With DFT-LDA, we obtain for TiV2TaO8 [Pm] (remark: doubtful: it includes the strain energy of another functional's geometry) a formation energy of -2.98 eV per atom. Calculations on Co4HfZrSi4 [Cmmm] (+6.75% shear strain between [001] and [100]) with DFT-LDA yield a density of states within about 0.2 eV of the Fermi level of 0.533 states/eV per atom. With PBE+D3(BJ), we obtain for In2GaSe2S2 [P3m1] a volume of 25.5 Å³ per atom. With TPSS, we obtain for MgPtAgGa [F-43m] (pressurized to 2 GPa) a volume of 16.0 Å³ per atom. Calculations on KTiPI [R3m] with MACE-MPA-0 (machine-learned potential) yield a formation energy of -0.82 eV per atom. With r2SCAN meta-GGA, we obtain for SbNiO2F2 [C2/c] a largest spin moment on one atom of 1.750 μB. With PBE+D3(BJ), we obtain for Ti2CSe2 [I4/mmm] (pressurized to 6 GPa) a volume of 16.4 Å³ per atom. With r2SCAN meta-GGA, we obtain for Au2BiGaO4 [P-3m1] a formation energy of -0.89 eV per atom. With PBE+D3(BJ), we obtain for HfSn3Se8 [P-4m2] a volume of 26.0 Å³ per atom. With PET-OMat-S (machine-learned potential), we obtain for TaWCo6 [P-6m2] (remark: without LO-TO splitting) a highest zone-center phonon frequency of 289 cm⁻¹. Calculations on NbTa3P4 [Pm] (-1.2% uniaxial strain along [100]) with DFT (PBE) yield a calculated band gap of 0.00 eV. Calculations on La4MnFeO8 [Cmmm] with PBE+U yield a volume of 14.5 Å³ per atom. Calculations on cubic barium titanate [Pm-3m] with PET-OMAD-S+D3(BJ) (machine-learned potential) yield a volume of 12.3 Å³ per atom. Experiment gives BaTiO3 (Pm-3m) a volume of 13.61 Å³/atom (diffraction). With DFT (PBE), we obtain for TiRu [Pm-3m] (in the ZrRu lattice) a density of states within about 0.2 eV of the Fermi level of 0.293 states/eV per atom. Calculations on LaNi2BiSi [I4mm] with DFT (PBE) yield a density of 8.369 g/cm³, a mean distance to the nearest neighbour of 2.542 Å, a lattice constant a of 4.297 Å, a lattice constant c of 10.60 Å and a mean distance from the Bi site to its 5 nearest neighbours of 2.695 Å. With DFT (PBE), we obtain for wurtzite InN [P63mc] a volume of 16.3 Å³ per atom. As measured, it has a volume of 15.39 Å³/atom (diffraction).